compound & symmetry & system & functional & remark & result & experimental value \\
\hline
potassium trifluorostannate(II) & P2$_1$/m & - & DFT-r2SCAN & - & direction-averaged optical dielectric constant 2.581; long-wavelength refractive index n$_∞$ averaged over polarisation directions 1.606 & - \\
double perovskite TaLa$_2$NaO$_6$ & - & - & r2SCAN+D3(BJ)-ATM & - & direction-averaged optical dielectric constant 4.197; long-wavelength refractive index n$_∞$ averaged over polarisation directions 2.049 & - \\
MgCdSnS3 & P3m1 & - & EV93 & - & direction-averaged optical dielectric constant 9.247; long-wavelength refractive index n$_∞$ averaged over polarisation directions 3.041 & - \\
La$_3$K$_3$S$_3$Te$_2$Se & Cm & - & DFT-r2SCAN & - & direction-averaged optical dielectric constant 4.924; long-wavelength refractive index n$_∞$ averaged over polarisation directions 2.219 & - \\
magnesium boron nitride & P6$_3$/mmc & +3% axial strain in the [1$\bar{1}$00] direction & DFT-PBEsol & doubtful & direction-averaged optical dielectric constant 4.260; long-wavelength refractive index n$_∞$ averaged over polarisation directions 2.064 & - \\
Sr2YInAg2Se6 & Cm & - & DFT-r2SCAN & doubtful: this method may have relaxed the cell to another structure than the given one & direction-averaged optical dielectric constant 7.756 & - \\
Ir$_4$As$_4$TeSe$_3$ & R3 & - & DFT (LDA) & - & direction-averaged optical dielectric constant 18.49; long-wavelength refractive index n$_∞$ averaged over polarisation directions 4.300 & - \\
BiLaLi$_2$Se$_4$ & P2/m & - & DFT-r2SCAN & - & direction-averaged optical dielectric constant 7.912; long-wavelength refractive index n$_∞$ averaged over polarisation directions 2.813 & - \\
CuRbTe & P$\bar{6}$m2 & - & DFT-PBEsol & doubtful & direction-averaged optical dielectric constant 8.276; isotropic average of the lattice thermal conductivity tensor at 300 K 2.539 W/m-K; basal-plane (⊥ c) lattice thermal conductivity at T = 300 K 3.153 W/m-K; lattice contribution to the c-axis thermal conductivity at 300 K 1.309 W/m-K; average κ$_L$ at 300 K (isotopically pure) 2.571 W/m-K; long-wavelength refractive index n$_∞$ averaged over polarisation directions 2.877 & - \\
BiCa$_2$K$_2$As & P4mm & ε$_{biax}$ = +1.5% in the (001) plane, all other strains zero & DFT-PBEsol & doubtful & direction-averaged optical dielectric constant 6.689; long-wavelength refractive index n$_∞$ averaged over polarisation directions 2.586 & - \\
MgCaLi$_2$Br$_5$Cl & P1 & - & DFT-r2SCAN & - & direction-averaged optical dielectric constant 3.120; long-wavelength refractive index n$_∞$ averaged over polarisation directions 1.766 & - \\
Al$_2$Sr$_3$P$_4$ & C2/c & - & DFT-r2SCAN & - & direction-averaged optical dielectric constant 7.273; long-wavelength refractive index n$_∞$ averaged over polarisation directions 2.697 & - \\
Li$_2$RbSb & Amm2 & - & DFT-PBEsol & doubtful & direction-averaged optical dielectric constant 6.577; long-wavelength refractive index n$_∞$ averaged over polarisation directions 2.565 & - \\
yttrium orthoaluminate & P6$_3$cm & - & DFT-PBEsol & - & direction-averaged optical dielectric constant 3.839; long-wavelength refractive index n$_∞$ averaged over polarisation directions 1.959; signed birefringence (n$_ε$ − n$_ω$) -0.044 & YAlO3 (Pnma): refractive index 1.95 (298 K, Ce-activated), size of the birefringence 0.017 (single crystal, at 589 nm); YAlO3 (orthorhombic distorted perovskite (Pbnm), Pnma): electronic permittivity 3.625 (single crystal, along b, 300 K, spectroscopic ellipsometry) \\
ZnMgCd$_2$S$_2$Se$_2$ & Pm & - & DFT-PBEsol & doubtful & direction-averaged optical dielectric constant 6.155; long-wavelength refractive index n$_∞$ averaged over polarisation directions 2.481 & - \\
GaLu$_3$C$_2$F$_4$ & Cm & - & r2SCAN+D3(BJ) & - & direction-averaged optical dielectric constant 5.064; long-wavelength refractive index n$_∞$ averaged over polarisation directions 2.250 & - \\
CdAgNaGeSe$_4$ & I$\bar{4}$ & - & DFT-PBEsol & doubtful & direction-averaged optical dielectric constant 7.588; long-wavelength refractive index n$_∞$ averaged over polarisation directions 2.755 & - \\
Ga$_2$Te$_2$S & Cc & - & DFT-r2SCAN & - & direction-averaged optical dielectric constant 6.695; long-wavelength refractive index n$_∞$ averaged over polarisation directions 2.587 & - \\
Bi$_2$CaO$_6$ & P$\bar{3}$1m & - & DFT-PBEsol & - & direction-averaged optical dielectric constant 4.748; long-wavelength refractive index n$_∞$ averaged over polarisation directions 2.179 & - \\
CuAlI4 & I-4 & - & LDA+U & - & direction-averaged optical dielectric constant 4.227; long-wavelength refractive index n$_∞$ averaged over polarisation directions 2.056; signed birefringence (n$_ε$ − n$_ω$) 0.065 & - \\
BaHOCl & P63mc & - & PBEsol+D3(BJ) & - & direction-averaged optical dielectric constant 2.819; long-wavelength refractive index n$_∞$ averaged over polarisation directions 1.679; signed birefringence (n$_ε$ − n$_ω$) -0.027 & - \\
RbCsBr$_2$ & P$\bar{3}$m1 & (2+2) SL & DFT-r2SCAN & - & direction-averaged optical dielectric constant 2.445; long-wavelength refractive index n$_∞$ averaged over polarisation directions 1.564; signed birefringence (n$_ε$ − n$_ω$) 0.031 & - \\
CdNa$_2$GeSe$_4$ & I$\bar{4}$2m & - & DFT-PBEsol & doubtful & direction-averaged optical dielectric constant 7.125; long-wavelength refractive index n$_∞$ averaged over polarisation directions 2.669 & - \\
TaAlSrBaO$_6$ & F$\bar{4}$3m & - & DFT-PBEsol & - & direction-averaged optical dielectric constant 4.563; long-wavelength refractive index n$_∞$ averaged over polarisation directions 2.136; signed birefringence (n$_ε$ − n$_ω$) 0.000 & - \\